Li29Mg6Ni4 (space group I4/mmm)
functional: r2SCAN
remark: the magnetic order is undecided
total magnetic moment per atom: 0.02 μ_B/atom

Mg(OH)F (space group P-3m1)
functional: r²SCAN+rVV10, averaged at 300 K
average hole effective mass: 5.09 m0

NaZn2AlO4 (space group Pmn2_1)
functional: HSE06
total magnetic moment per atom: 0.00 μ_B/atom

HfO2 (space group Pbca)
functional: HSE06
calculated minimum direct energy gap: 6.04 eV
expt.: HfO2 (phase not stated): smallest direct gap 5.9 eV

NaHf5Ge5Sb5 (space group P4/nmm)
functional: r²SCAN+rVV10
formation energy: -0.53 eV atom⁻¹

LiCu5Mg3Zn4Al4Se16 (space group P1)
functional: HSE06
calculated energy gap: 1.92 eV

KSr2Y2ZrSb2S2Cl (space group P4/nmm)
functional: r2SCAN
atomic volume: 28.2 Å³/atom

CoMn2AuO6 (space group C2/m)
functional: r²SCAN+U
density ρ: 6.04 g/cm^3
energy above the lowest-energy combination of other phases: 80 meV per atom

anti-K2NiF4-type Ca4Bi2O
functional: r²SCAN, harmonic
lowest Γ-point optical phonon frequency (r2SCAN, negative if imaginary): 54 cm⁻¹
largest vibrational wavenumber at the Brillouin-zone centre (r2SCAN, LO shift omitted): 316 cm⁻¹
ω_min at cell-doubling q-points (r2SCAN, negative if imaginary): -19 cm⁻¹
largest-magnitude imaginary frequency in the r2SCAN phonon spectrum (shown as negative, 0 if none): -20 cm⁻¹
highest phonon frequency calculated with r2SCAN: 402 cm⁻¹

HgSc2F6 (space group Fd-3m)
functional: r2SCAN
ε∞ (r2SCAN): 2.54

Mg4P2IBr (space group I-4)
functional: r²SCAN+rVV10
atomic volume: 28.2 Å³/atom

LiAgZnGeO4 (space group Pc)
functional: HSE06
calculated minimum direct energy gap: 3.09 eV
calculated SOC-corrected band gap: 2.61 eV
density ρ: 5.31 g/cm^3
energy above the lowest-energy combination of other phases: 17 meV per atom

MgAl2Ge2 (space group P-3m1), (01-12) surface
functional: r2SCAN
surface formation energy: 0.71 J/m^2

K4Ba8SbAs3O4 (space group Pm)
functional: HSE06
calculated energy gap: 1.17 eV

Li5Al3Se6I2 (space group I-43m)
functional: HSE06
calculated minimum direct energy gap: 3.89 eV

ZnSbO3Cl (space group R-3)
functional: HSE06
calculated minimum direct energy gap: 1.68 eV
calculated SOC-corrected band gap: 1.64 eV

NiZn3 (space group I4/mmm), (111) surface, no spin
functional: r2SCAN
work function φ: 4.54 eV

SiO2 (space group C2/m)
functional: r²SCAN+rVV10
atomic volume: 15.5 Å³/atom
expt.: SiO2 (P3121): volume 12.58 Å³/atom (diffraction)

MgPd2Te6 (space group R-3)
functional: r²SCAN+rVV10
density ρ: 7.15 g/cm^3
energy above the lowest-energy combination of other phases: 86 meV per atom
E_coh: 3.24 eV atom⁻¹
total DOS at the Fermi energy: 0.39 per eV per atom

ZnGa2GeAs4 (space group I-4)
functional: r2SCAN
atomic volume: 22.6 Å³/atom

Nb3Se2S4 (space group P4_2/n)
functional: r2SCAN
atomic volume: 21.5 Å³/atom

ScSBr (space group Pmmn)
functional: r2SCAN
ε∞ (r2SCAN): 5.19

Ba7Ca8Ni(O2)16 (space group P1)
functional: PBE0
remark: the magnetic order is undecided
max. atomic moment: 1.60 μ_B
μ_0M_s: 0.03 T

Ta5Nb4Mo3B4C8 (space group Amm2)
functional: r2SCAN
compression modulus: 317 GPa

Rh2Ir3 (space group I4/mmm)
functional: r2SCAN
calculated energy gap: 0.00 eV

ordered Ta1.5Nb0.5Ni (space group Cmmm), (131) surface, no spin
functional: r2SCAN
surface formation energy: 2.70 J/m^2

MgPd2In (space group I4/mmm)
functional: r2SCAN
total magnetic moment per atom: 0.00 μ_B/atom

TlIn2F7 (space group C2/m)
functional: r²SCAN+rVV10
compression modulus: 54 GPa

GdAl23ZrSi5O48 (space group Pm), (20-1) surface
functional: r2SCAN
remark: perhaps lowered by a distortion
surface formation energy: 1.24 J/m^2

CoIr2 (space group P-6m2)
functional: r2SCAN
atomic volume: 13.3 Å³/atom

TiZnGa14As16 (space group R3m)
functional: r2SCAN
formation energy: -0.43 eV atom⁻¹

KLaFe4Co2 (space group Amm2)
functional: r2SCAN
calculated energy gap: 0.00 eV